{"formula": "Sb2O3", "sg": "No. 155", "lab value": "Sb2O3 (Fd-3m): optical gap 4.0 eV (roughly, for indirect transitions, at an unstated temperature, by optical measurements); Sb2O3 (Pccn): band gap 3.32 eV (powder, UV-Vis diffuse reflectance)", "xc": "hybrid DFT (HSE06)", "calculated least direct gap [eV]": 3.59, "calculated band gap with spin-orbit coupling [eV]": 3.29}
{"formula": "SrCuTaS4 (strontium copper tantalum sulfide)", "sg": "No. 23", "xc": "DFT (r2SCAN)", "net moment [μB per atom]": 0.00}